Computed values

K2SeO3 [P-3] by r2SCAN+rVV10 => volume 18.4 Å³ per atom
Rb3SmP2S8 [P21, monoclinic] by r2SCAN+rVV10 => volume 26.5 Å³ per atom
Ba2ZnS3 [Pnma] by hybrid DFT (HSE06) => volume 26.9 Å³ per atom [experiment: volume 26.74 Å³/atom (diffraction)]
Sm2Ti2O7 [Fd-3m] by DFT (r2SCAN) => volume 12.2 Å³ per atom
Bi2SbTe2S [P-3m1] by r2SCAN+rVV10 => volume 31.9 Å³ per atom
Mo2SeS3 [P63/mmc] by r2SCAN+rVV10 => volume 18.7 Å³ per atom
Sb2TeSe2 [R-3m, rhombohedral] by r2SCAN+rVV10 => volume 28.9 Å³ per atom [experiment: Sb2TeSe2 (R3m): volume 28.79 Å³/atom (diffraction)]
AgNi(CN)4 [Cmcm, orthorhombic] by r2SCAN+rVV10 => volume 15.8 Å³ per atom
Zr2TiAl3 [P4/mmm, tetragonal] by DFT (r2SCAN) => volume 18.2 Å³ per atom
AgMnF4 [P21/c] by DFT (r2SCAN) => volume 13.0 Å³ per atom
Ir2GaGe2 [P-3m1, trigonal] by DFT (r2SCAN) => volume 16.0 Å³ per atom
Ca7Zn24GeO32 [P1, triclinic] by MS2 => volume 12.9 Å³ per atom
TmNiB4 [Pbam, orthorhombic] by DFT (r2SCAN) => volume 9.3 Å³ per atom
Y4Rh7As6 [Im-3m, cubic] by DFT (r2SCAN) => volume 17.2 Å³ per atom
Ho4PdGa12 [Im-3m, cubic] by DFT (r2SCAN) => volume 18.3 Å³ per atom
RbCuPdSe5 [P21/m, monoclinic] by DFT (r2SCAN) => volume 25.9 Å³ per atom
Cs3Eu4YbMo8O32 [P1, triclinic] by DFT (r2SCAN) => volume 16.0 Å³ per atom
Mg7NiIn8F40 [P-1, triclinic] by DFT (r2SCAN) => volume 13.1 Å³ per atom
BaCdO2 [Pnma, orthorhombic] by DFT (r2SCAN) => volume 16.9 Å³ per atom [experiment: volume 16.86 Å³/atom (diffraction)]
Zr4GaC3 [P63/mmc, hexagonal] by DFT (r2SCAN) => volume 15.1 Å³ per atom
AuAl [Pnma, orthorhombic] by DFT (r2SCAN) => volume 17.3 Å³ per atom
Co4Al3Si [P4/mmm, tetragonal] by DFT (r2SCAN) => volume 11.1 Å³ per atom
Mg12CTe8Se4 [P1], no spin by r2SCAN+rVV10 => volume 29.1 Å³ per atom
Ba3Nd4O9 [Cc, monoclinic] by DFT (r2SCAN) => volume 17.0 Å³ per atom
Ti6O2N3 [C2/m, monoclinic] by DFT (r2SCAN) => volume 10.3 Å³ per atom
Ag18Bi5AuSe18 [P1, triclinic] by r2SCAN+rVV10 => volume 23.1 Å³ per atom
Li3AgZn [P21/m] by DFT (r2SCAN) => volume 15.7 Å³ per atom
Mg15Al [P-6m2] by DFT (r2SCAN) => volume 22.1 Å³ per atom
layered antiperovskite Li7O2Br3 [I4/mmm] by DFT (r2SCAN) => volume 13.9 Å³ per atom [experiment: volume 14.66 Å³/atom (diffraction)]
Y(CO3)F [P-62c] by hybrid DFT (HSE06) => volume 10.5 Å³ per atom
Ba7Fe7F34 [C2/m, monoclinic] by DFT (r2SCAN) => volume 15.1 Å³ per atom
TaReAs [Pnma, orthorhombic] by DFT (r2SCAN) => volume 15.7 Å³ per atom